Calculated properties

Ag4Al7 (P1), substitutional Zn on the Ag site (site 2 of 4), 1/12 substitution by r2SCAN meta-GGA => DOS within ~0.4 eV of E_F 0.281 states/eV per atom
M-gadolinium orthoniobate, substitutional Re on the Nb site, x_Re = 12.5% by DFT (PBEsol) => calculated maximum bandgap in the neighbourhood of the Fermi energy 2.243 eV, calculated energy gap between occupied and unoccupied states 0.510 eV [observed: undoped GdNbO4 (monoclinic fergusonite, C2/c): band gap = 4.93 eV (powder, UV-vis diffuse reflectance)]
(101)-oriented ScTi2Ga4 surface (I4/mmm), film 8.3 angstroms in thickness by HSE06 hybrid DFT (remark: doubtful: it includes the strain energy of another functional's geometry) => surface energy σ 1.57 J/m²
ordered Mg0.5Hg0.25Zn0.25S (P3m1), substitutional Tl on the Hg site, 1/4 substitution by HSE06 hybrid DFT => calculated maximum bandgap in the neighbourhood of the Fermi energy 1.044 eV, calculated energy gap between occupied and unoccupied states 0.000 eV